| compound | symmetry | case | functional | atomic volume [A^3/atom] | lab value |
|---|---|---|---|---|---|
| CoP2W6 | No. 115 | - | r2SCAN | 14.6 | - |
| CuPrS2 | No. 14 | - | r2SCAN | 20.3 | volume = 20.10 Å³/atom (diffraction) |
| pentalithium aluminate | No. 59 | - | HSE06 | 9.2 | volume = 9.35 Å³/atom (diffraction) |
| Cl5FeIrSe | No. 2 | - | r2SCAN+U+rVV10 | 23.8 | - |
| modified pyrochlore CrF6NiRb | No. 74 | - | r2SCAN+U | 14.8 | - |
| vacancy-ordered double perovskite I6Rb2Ti | - | - | r2SCAN+rVV10 | 39.8 | - |
| Cr3NiSb4 | No. 42 | - | r2SCAN | 20.0 | - |
| thallium lead iodide | No. 63 | - | r2SCAN | 42.2 | volume = 40.81 Å³/atom (diffraction) |
| Li6O17Tc4 | No. 148 | - | r2SCAN | 15.2 | - |
| RbAlF4 | Cmcm | - | r2SCAN | 14.8 | RbAlF4 (P4/mbm): volume = 13.75 Å³/atom (diffraction) |
| C2Na2Pd | No. 123 | - | r2SCAN | 14.6 | - |
| Br8Mn3 | No. 12 | - | r2SCAN+U+rVV10 | 27.3 | - |
| BaCeMo2O6 | No. 4 | - | r2SCAN+U | 13.5 | - |
| CaCrF4 | No. 109 | - | PBE | 15.3 | - |
| KNaCdTe2 | I-4m2 | - | r2SCAN | 34.0 | - |
| As2K2Pd | No. 63 | - | r2SCAN | 26.8 | - |
| ferrous chloride | No. 20 | - | PBE | 21.3 | FeCl2 (R-3m): volume = 21.91 Å³/atom (diffraction) |
| tantalum nitride | No. 194 | non-spin-polarized | r2SCAN | 10.6 | TaN (P63/mmc): volume = 9.89 Å³/atom (diffraction) |
| Co2O5P | No. 74 | - | r2SCAN+U | 11.0 | - |
| K2Pt | No. 194 | - | r2SCAN | 29.7 | - |
| CmBO3 | No. 36 | - | r2SCAN | 10.9 | - |
| BaFFeO2 | No. 20 | - | PBE | 16.8 | - |
| Cs2O3Sn2 | No. 166 | - | r2SCAN+rVV10 | 25.4 | Cs2O3Sn2 (Pnma): volume = 26.63 Å³/atom (diffraction) |
| Br4SrZn | No. 114 | - | r2SCAN+rVV10 | 30.1 | - |